According to hybrid DFT (HSE06), FrTa(AsO4)2 (C2/m) has a theoretical minimum direct band gap of 4.90 eV, a theoretical band gap in the presence of spin-orbit coupling of 4.83 eV and a theoretical lowest direct bandgap including spin-orbit interaction of 4.83 eV. According to hybrid DFT (HSE06), MgMn2I6 (C2/m) has a theoretical minimum direct band gap of 3.46 eV and a theoretical band gap in the presence of spin-orbit coupling of 3.35 eV. According to hybrid DFT (HSE06), KAg2SbS4 (I-42m) has a theoretical minimum direct band gap of 2.07 eV, a theoretical band gap in the presence of spin-orbit coupling of 1.27 eV and a theoretical lowest direct bandgap including spin-orbit interaction of 2.08 eV. According to hybrid DFT (HSE06), Sr3Ga2N4 (C2/c) has a theoretical minimum direct band gap of 2.74 eV and a theoretical band gap in the presence of spin-orbit coupling of 2.74 eV. According to hybrid DFT (HSE06), C12H19BiN2O4S (Pc) has a theoretical minimum direct band gap of 5.17 eV, a theoretical band gap in the presence of spin-orbit coupling of 4.74 eV and a theoretical lowest direct bandgap including spin-orbit interaction of 4.80 eV. According to hybrid DFT (HSE06), Cs2CeIn2As4 (C2/m) has a theoretical minimum direct band gap of 1.30 eV and a theoretical band gap in the presence of spin-orbit coupling of 1.11 eV. According to hybrid DFT (HSE06), Li3Pb2US6 (C2/m) has a theoretical minimum direct band gap of 2.06 eV. According to hybrid DFT (HSE06), CsMn2F6 (Imma) has a theoretical minimum direct band gap of 1.12 eV. According to hybrid DFT (HSE06), C6H5BF2O2 (P21/c) has a theoretical minimum direct band gap of 4.58 eV and a theoretical band gap in the presence of spin-orbit coupling of 4.58 eV. According to hybrid DFT (HSE06), Ba2(TeO2)(TeO3) (Pm) has a theoretical minimum direct band gap of 1.77 eV, a theoretical band gap in the presence of spin-orbit coupling of 1.52 eV and a theoretical lowest direct bandgap including spin-orbit interaction of 1.81 eV. According to DFT (r2SCAN), Rb5EuMo4O16 (P2/m) has a theoretical minimum direct band gap of 0.73 eV. According to hybrid DFT (HSE06), InNbO4 (C2/m) has a theoretical minimum direct band gap of 5.38 eV and a theoretical band gap in the presence of spin-orbit coupling of 5.06 eV. At the hybrid DFT (HSE06) level, MnSn2Cl6 (P42/mnm) shows a theoretical minimum direct band gap of 3.55 eV and a theoretical band gap in the presence of spin-orbit coupling of 3.41 eV. At the hybrid DFT (HSE06) level, Ba2LaUS6 (P21/c) shows a theoretical minimum direct band gap of 2.75 eV. According to r²SCAN+rVV10, Cs3La2AcSe6 (C2/m) has a theoretical minimum direct band gap of 2.67 eV and a theoretical band gap in the presence of spin-orbit coupling of 2.40 eV. At the hybrid DFT (HSE06) level, Li3TiF8 (Cmcm) shows a theoretical minimum direct band gap of 3.97 eV. At the hybrid DFT (HSE06) level, Ag3CuSe2 (Ibam) shows a theoretical minimum direct band gap of 1.48 eV and a theoretical band gap in the presence of spin-orbit coupling of 1.00 eV. According to hybrid DFT (HSE06), Ba2GeSb2 (C2/m) has a theoretical minimum direct band gap of 0.36 eV, a theoretical band gap in the presence of spin-orbit coupling of 0.18 eV and a theoretical lowest direct bandgap including spin-orbit interaction of 0.26 eV. At the hybrid DFT (HSE06) level, C10H8Br2N2Zn (P-1) shows a theoretical minimum direct band gap of 3.67 eV and a theoretical band gap in the presence of spin-orbit coupling of 3.54 eV. At the hybrid DFT (HSE06) level, CuCmS2 (P21/c) shows a theoretical minimum direct band gap of 2.19 eV and a theoretical band gap in the presence of spin-orbit coupling of 2.17 eV. At the hybrid DFT (HSE06) level, Mn3O5(OH) (Cm) shows a theoretical minimum direct band gap of 2.40 eV. According to hybrid DFT (HSE06), BiAuS2 (P1) has a theoretical minimum direct band gap of 1.92 eV, a theoretical band gap in the presence of spin-orbit coupling of 0.93 eV and a theoretical lowest direct bandgap including spin-orbit interaction of 1.33 eV. According to hybrid DFT (HSE06), LiCr2AsO6 (R3) has a theoretical minimum direct band gap of 4.29 eV. According to hybrid DFT (HSE06), TlSrSeCl (R3m) has a theoretical minimum direct band gap of 3.17 eV, a theoretical band gap in the presence of spin-orbit coupling of 3.00 eV and a theoretical lowest direct bandgap including spin-orbit interaction of 3.01 eV. According to hybrid DFT (HSE06), MnIn2HfO6 (R3) has a theoretical minimum direct band gap of 2.64 eV and a theoretical band gap in the presence of spin-orbit coupling of 2.63 eV. At the hybrid DFT (HSE06) level, Na3MnTi2Se6 (P-1) shows a theoretical minimum direct band gap of 1.25 eV. At the hybrid DFT (HSE06) level, CaMn2O4 (P-1) shows a theoretical minimum direct band gap of 3.61 eV. According to r²SCAN+rVV10, K2AuI (P21/m) has a theoretical minimum direct band gap of 1.62 eV and a theoretical band gap in the presence of spin-orbit coupling of 1.39 eV. According to hybrid DFT (HSE06), SrS3O9 (P21) has a theoretical minimum direct band gap of 5.09 eV and a theoretical band gap in the presence of spin-orbit coupling of 5.01 eV. At the DFT (r2SCAN) level, BaYF5 (P4/mmm) shows a theoretical minimum direct band gap of 7.38 eV. Experimentally, V2O5 (Pmmn) has a smallest direct gap of 2.3 eV (powder, diffuse reflectance). According to DFT (r2SCAN), V2O5 (Pbam) has a theoretical minimum direct band gap of 1.70 eV. Experimentally, GeSe2 (P21/c) has a band gap of 2.5 eV (crystalline). Experimentally, GeSe2 (amorphous) has an optical gap of 2.2 eV (optical absorption). According to GW (G0W0@r²SCAN), GeSe2 (Ibam) has a theoretical minimum direct band gap of 2.50 eV, a QP renormalization factor Z_VBM of 0.77, a quasiparticle renormalization factor Z at the CBM of 0.79, a theoretical band gap in the presence of spin-orbit coupling of 2.28 eV and a theoretical lowest direct bandgap including spin-orbit interaction of 2.50 eV.